Mg$_{6}$LaHf [P4/mmm] was studied in BLYP, where its volume per atom equals 24.6 Å³/atom.

L12 ZrAl$_{3}$ [Pm$\bar{3}$m] (at p = 12 GPa) was studied in r2SCAN+SOC, where its volume per atom equals 15.6 Å³/atom. Experimentally, ZrAl3 (I4/mmm) at ambient pressure has a volume of 17.34 Å³/atom (diffraction).

LiO [Immm] was studied in DFT (PBEsol), where its volume per atom equals 8.5 Å³/atom. Measurements on LiO (P63/mmc) find a volume of 8.37 Å³/atom (diffraction).

Within DFT-LDA, Ga2Al2P3Sb [C2] is found to have a volume per atom of 21.7 Å³/atom.

MgTiRhIn [F$\bar{4}$3m] was studied in r2SCAN meta-GGA, where its volume per atom equals 16.6 Å³/atom.

Within DFT (PBEsol), ordered Sr$_{0.5}$Ca$_{0.5}$N$_{2}$ [C2] is found to have a volume per atom of 13.7 Å³/atom.

CaLiIn$_{5}$ [P4/mmm] was studied in r2SCAN meta-GGA, where its volume per atom equals 24.6 Å³/atom.

Within DFT (PBEsol), Ag$_{2}$CdSiS$_{4}$ [I$\bar{4}$2m] is found to have a volume per atom of 21.5 Å³/atom.

rocksalt SrO [Fm$\bar{3}$m] (+1.2% (110) biaxial strain) was studied in PBEsol+D3, where its volume per atom equals 16.9 Å³/atom. When unstrained SrO (Fm-3m) is measured, the volume is 17.18 Å³/atom (diffraction).

D03 Cu$_{3}$Al (ε_[111] = +0.75%, uniaxial) was studied in HSE06 hybrid DFT, where its volume per atom equals 12.5 Å³/atom.

Within r2SCAN+SOC, Pt$_{5}$AlSn [P4/mmm] is found to have a volume per atom of 16.7 Å³/atom.

Within DFT (PBEsol), Sc$_{3}$N$_{2}$ [P$\bar{3}$m1] is found to have a volume per atom of 13.8 Å³/atom.